First-principles data

When Lu2SeF4 (P4/mbm) is calculated with r2SCAN, the formation energy is -3.80 eV/atom.
We ran HSE06 on orthorhombic VO2 (Pca21) and found that its formation energy is -2.57 eV/atom. Measurements on VO2 (monoclinic, P21/c) find a formation enthalpy of -713.8 kJ/mol (298 K).
We ran PBE on rhombohedral LiFeF6 (R-3) and found that its formation energy is -2.12 eV/atom.
We ran r2SCAN+rVV10 on TlBr (I41/a) and found that its formation energy is -0.92 eV/atom. Measurements on TlBr (Pm-3m) find a formation enthalpy of -173.2 kJ/mol (298.15 K).
When tetragonal WF4 (I4/mmm) is calculated with r2SCAN+U, the formation energy is -2.60 eV/atom.
We ran r2SCAN on rutile-type PdF2 (P42/mnm) and found that its formation energy is -1.41 eV/atom. As measured, it has a formation enthalpy of -495 kJ/mol (at 298 K, by solution calorimetry).
We ran r2SCAN on triclinic Li3Co4MnO8 (P-1) and found that its formation energy is -1.66 eV/atom.
When monoclinic KAgFe2Te4 (P2) is calculated with r2SCAN, the formation energy is -0.33 eV/atom.
We ran r2SCAN+rVV10 on Pb2F7 (I4/m) and found that its formation energy is -2.14 eV/atom.
When CsMnO2 (P41212) is calculated with r2SCAN+U, the formation energy is -1.80 eV/atom.
We ran r2SCAN+rVV10 on hexagonal ScHS (P-6m2) and found that its formation energy is -1.61 eV/atom.
When rhombohedral Ca2AsBr (R-3m) is calculated with HSEsol, the formation energy is -1.72 eV/atom.
When tetragonal NaAg(CO3)2 (I4/m) is calculated with r2SCAN, the formation energy is -1.16 eV/atom.
When monoclinic Ni7O8 (C2/m) is calculated with r2SCAN+U, the formation energy is -1.09 eV/atom.
When hexagonal CaCuSi (P63/mmc) is calculated with PBE, the formation energy is -0.39 eV/atom.
When CsHgCl3 (P3221) is calculated with PBE, the formation energy is -1.25 eV/atom.
When trigonal Ag2UCl6 (P-3) is calculated with r2SCAN+rVV10, the formation energy is -1.50 eV/atom.
When tetragonal Pa3U (I4/mmm) is calculated with PBE, the formation energy is 0.09 eV/atom.
When Be3ReN4 (I-42m) is calculated with r2SCAN, the formation energy is -0.68 eV/atom.
When IrSeI (Pmmn) is calculated with r2SCAN+rVV10, the formation energy is -0.23 eV/atom.
When tetragonal BaLa2CoO5 (I4/mcm) is calculated with PBE, the formation energy is -2.63 eV/atom.
We ran optB88-vdW on hexagonal NbHSe2 (P63/mmc) and found that its formation energy is -0.78 eV/atom.
When monoclinic Y4Mn5Ga3 (C2/m) is calculated with r2SCAN+rVV10, the formation energy is -0.36 eV/atom.
We ran r2SCAN+U+rVV10 on VIBr2 (P-1) and found that its formation energy is -0.86 eV/atom.
When tetragonal CrCl (P4/nmm) is calculated with r2SCAN+U, the formation energy is -0.55 eV/atom.
We ran r2SCAN+rVV10 on trigonal ThFe2Br (P-3m1) and found that its formation energy is -0.58 eV/atom.
When trigonal RaSr2I6 (P-31m) is calculated with r2SCAN+rVV10, the formation energy is -1.92 eV/atom.
We ran r2SCAN on tetragonal Ti4N5 (I4/m) and found that its formation energy is -1.73 eV/atom.
When KMnO2 (Pmn21) is calculated with r2SCAN+U+rVV10, the formation energy is -1.97 eV/atom.
We ran r2SCAN on Ruddlesden–Popper KEuTiO4 (P4/nmm) and found that its formation energy is -3.01 eV/atom.
When monoclinic CsAuCl3 (P21) (spin-restricted) is calculated with r2SCAN+rVV10, the formation energy is -1.25 eV/atom.
We ran r2SCAN on tetragonal Ru2TiSb (I4/mmm) and found that its formation energy is -0.47 eV/atom.